Compound	Symmetry	System	Method	Remark	Result	experiment
Cs₂LiInCl₆	#123	+1.6% biaxial strain in the (001) plane, other dimensions held	MACE-MPA-0 (machine-learned potential)	doubtful: it relaxed to a cell whose proportions differ from the given one's by over 8%	energy difference ΔE with respect to the unstrained lattice 2.581 meV per atom; ⟨σ∥⟩ (tension positive) 0.771 GPa	-
Cd₂HgTe₃	#119	-2.4% biaxial strain in the (001) plane	GGA-PBEsol	-	wavenumber of the lowest-lying optical phonon at the Brillouin zone centre (negative if imaginary) 23.31 cm-1	-
InF₃	#150	-	PBE+D3(BJ)	doubtful: it includes the strain energy of another functional's geometry	ΔE relative to R-3c 23.59 meV per atom	-
Y₂Sc₂InGa₂N₇	#44	+2% biaxial strain in the (010) plane, other dimensions held	GGA-PBEsol	-	calculated electronic band gap 1.00 eV	-
Sr₃V₂O₈	#166	-1.2% uniaxial strain along [0001]	MACE-MPA-0 (machine-learned potential)	-	average volume per atom 14.7 Å^3/atom	unstrained Sr3V2O8 (R-3m): volume = 14.10 Å³/atom (diffraction)
LaY3O6	R3	-1.5% biaxial strain in the (0001) plane	GGA-PBEsol	-	a-axis length 5.770 Å; c 15.28 Å; calculated density 5.671 g/cm3; avg. NN distance rNN 2.220 Å; d_min(O–first shell) 2.199 Å; longest O bond length in the first coordination shell 2.533 Å	-
Ge2SeTe	-	sheet, +2% uniaxial strain in its plane, at right angles to a shortest lattice vector, other dimensions held	PBE0@PBE	-	calculated minimum vertical band gap 1.789 eV	-
Li₇TaO₆	#146	+4.5% uniaxial strain along [0001]	DFT-LDA	doubtful	directionally averaged hole effective mass (harmonic mean) 7.402 m_e	-
SrSnZr2O6	P4/mmm	-	HSE06@PBE	-	calculated electronic band gap 4.20 eV	-
Pb₂BiNbO₆	#123	-	GGA-PBEsol	without LO-TO splitting	highest Γ-point phonon frequency 703 cm-1	-
RhRuZn₂	#225	-	GGA-PBE	-	bulk elastic modulus 176 GPa	-
AlSb	F-43m	-1.2% biaxial strain in the (001) plane	r²SCAN	-	average volume per atom 29.2 Å^3/atom	unstrained AlSb (F-43m): volume = 28.86 Å³/atom (diffraction)
Cd3Zn2S3Se2	Cm	+2.25% uniaxial strain along [001], other dimensions held	r²SCAN	-	electron effective mass 0.14 m_e	-
ordered Hf₀.₅Zr₀.₅O₂	#7	+1.5% biaxial strain in the (100) plane	HSE06@PBE	-	calculated minimum vertical band gap 5.785 eV	-
Ti₂SnMoS₈	#12	-	GFN1-xTB (tight binding)	-	density of electronic states g(E) within roughly 0.4 eV on either side of the Fermi level 0.607 states/eV per atom	-
NiSi	#59	-	LAK	-	D(EF) 0.251 states/eV per atom; Fermi velocity averaged over the Fermi surface 6.141 10⁵ m/s	-
alpha-PbO	#129	-	rev-vdW-DF2	-	maximum phonon frequency at Γ (simulation cell) 395.6 cm-1	-
ScBAl₂N₄	#6	-	GGA-PBE	-	formation energy from the elements -1.10 eV per atom	-
Mn₃RhN	#221	at 12 GPa	PET-OMat-S (machine-learned potential)	-	average volume per atom 10.3 Å^3/atom	-
WReTe₄	#187	at 4 GPa	r²SCAN+rVV10	-	density of electronic states g(E) within roughly 0.2 eV on either side of the Fermi level 0.532 states/eV per atom	-
LiCuF2	P4/mmm	-	rSCAN	doubtful	density of electronic states g(E) within roughly 0.2 eV on either side of the Fermi level 0.102 states/eV per atom	-
GdYSi₄	#119	+3.38% shear strain between [001] and [100]	GGA-PBEsol	-	magnetization M 1.13 Bohr magnetons per atom	-
Zr₂CSn MAX phase	-	-0.8% uniaxial strain along [11-20]	GGA-PBE	-	density of electronic states g(E) within roughly 0.2 eV on either side of the Fermi level 0.415 states/eV per atom; energy difference ΔE with respect to the unstrained lattice 0.719 meV per atom; applied uniaxial stress (σ > 0 for tension) -1.478 GPa	-
SrScSn₂Si₂	#38	-0.5% biaxial strain in the (001) plane	GGA-PBEsol	-	a-axis length 6.342 Å; unit-cell parameter b 4.187 Å; c 10.23 Å; calculated density 5.212 g/cm3; avg. NN distance rNN 2.871 Å; d_min(Sn–first shell) 2.834 Å	-